SnTiPb2O6 (space group Pmm2) by LDA -> energy of formation -2.06 eV/atom
ordered CaSn0.5Ge0.5F4 (space group P4mm) by r2SCAN+rVV10 -> energy of formation -3.22 eV/atom
ordered WS1.5Se0.5 (space group P-6m2), ordered, space group P-6m2, 15% unlike pairs by SevenNet-l3i5 (machine-learned potential) (remark: doubtful: it includes the strain energy of another functional's geometry) -> energy of formation -0.75 eV/atom
ordered Al0.5InGa0.5O3 (space group R3) by MACE-MPA-0 (machine-learned potential) -> lowest optical phonon at the zone centre (negative if imaginary) 134.5 cm⁻¹
Ga2NiPt (space group P4/mmm), under biaxial strain of -1.2% in the (001) plane by MACE-MPA-0 (machine-learned potential) (remark: doubtful: it relaxed to a cell whose proportions differ from the given one's by over 8%) -> energy relative to the unstrained cell 1.024 meV/atom, mean in-plane stress, positive in tension -0.830 GPa
Ga3Al (space group I4/mmm) by PET-OMat-S (machine-learned potential) -> volume 18.2 Å³/atom
ordered MoS0.75Te1.25 (space group Cm) by LDA (remark: doubtful: the gap is so narrow that the bands may be inverted) -> mean electron mass 0.63 m_e
NbInBa4O8 (space group C2/m), under biaxial strain of +3% in the (100) plane by HSE06@PBE -> theoretical band gap 4.26 eV
MnS (space group Cmc2_1) by PBEsol -> volume 19.4 Å³/atom; vs expt.: MnS (F-43m): volume = 21.95 Å³/atom (diffraction)
NbZrSr2O6 (space group P4/mmm) by PBE -> volume 14.0 Å³/atom
HfNbVIrO8 (space group Pmmm) by PBE -> net moment 0.10 μB/atom
L10 CuNi (space group P4/mmm), under biaxial strain of -0.8% in the (001) plane by PBEsol -> strain normal to the (001) plane 1.090 %
ScTaO4 (space group Cmc21) by r²SCAN -> theoretical band gap 3.90 eV
BiAgO2 (space group P4mm) by SevenNet-l3i5+D3(BJ) (machine-learned potential) (remark: without LO-TO splitting) -> top optical phonon 391 cm-1
WS2 (space group Pa-3), at 3 gigapascals by LDA (VWN) -> density of states within about 0.4 eV of the Fermi level 1.004 states/eV per atom
Os (space group P63/mmc), +1.5% biaxial strain in the (0001) plane by r²SCAN -> volume 14.3 Å³/atom; vs expt.: unstrained Os (P63/mmc): volume = 13.98 Å³/atom (diffraction)
BeSnP2 (space group I-42d) by HSEsol -> theoretical smallest direct gap 1.596 eV
Nb2ZrPdSi4 (space group Pm) by PBEsol -> mean distance from the Zr site to its 11 nearest neighbours 2.931 Å
SnSiSe4 (space group C2) by RPBE -> hole mass (harmonic mean over directions) 1.032 m_e
Al2Te3 (space group R3), +4.5% shear strain between [1-100] and [0001] by PBE -> mean electron mass 0.16 m_e
Al2Y (space group Fd-3m) by MACE-MPA-0 (machine-learned potential) -> lowest optical phonon at the zone centre (negative if imaginary) 113.9 cm⁻¹
Ti3Se2O4 (space group C2) by PBE0 -> theoretical smallest direct gap 3.070 eV
spinel Al2CdSe4 by PBEsol -> theoretical smallest direct gap 1.224 eV; vs expt.: Al2CdSe4 (I-4): optical gap = 2.95 eV (assuming a direct transition, at room temperature, by optical transmittance and reflectance, on a single crystal)
cubic TiBaO3 (space group Pm-3m) by MACE-MPA-0 (machine-learned potential) -> shear modulus (Hill average) 104.8 GPa, Young's modulus (Hill average) 261.5 GPa, elastic constant C11 285.3 GPa, elastic constant C12 115.9 GPa, elastic constant C44 120.9 GPa, Poisson's ratio (Hill average) 0.247; vs expt.: Young's modulus = 120 GPa (cubic, ceramic, above Tc), C11 = 214 GPa (cubic), C12 = 140 GPa (cubic), C44 = 119 GPa (cubic); TiBaO3 (P4mm): shear modulus = 38 GPa (ceramic, 298 K, about 99% dense, ultrasonic), Poisson's ratio = 0.34 (ceramic, 298 K, about 99% dense, ultrasonic)